When RbGeI3 (Pna21) is calculated with HSE06 hybrid DFT, the calculated band gap Eg is 1.96 eV.
We ran DD-r2SCANH with spin-orbit coupling on rhombohedral Li₂GeTeO₆ (R3, no. 146) and found that its calculated band gap Eg is 6.92 eV. Measurements on Li2GeTeO6 (R3) find a band gap of 4.65 eV (powder, diffuse reflectance).
We ran GW (G0W0@r2SCAN) on Ca2H3I (P-3m1) (start: r²SCAN) and found that its calculated band gap Eg is 3.42 eV.
When hexagonal W₄B₄C₃ (P6₃/mmc, no. 194) is calculated with r2SCAN meta-GGA, the calculated band gap Eg is 0.00 eV.
We ran r2SCAN meta-GGA on monoclinic Rb₄Ba₅W₇O₂₈ (P2, no. 3) and found that its calculated band gap Eg is 4.58 eV.
When trigonal LiScTeSe (P3m1, no. 156) is calculated with HSE06 hybrid DFT, the calculated band gap Eg is 1.82 eV.
We ran DD-r2SCANH with spin-orbit coupling on CsSnI2Cl (Pmc21) and found that its calculated band gap Eg is 1.51 eV.
When rhombohedral SrCdSn₂O₆ (R3, no. 146) is calculated with HSE06 hybrid DFT, the calculated band gap Eg is 3.33 eV.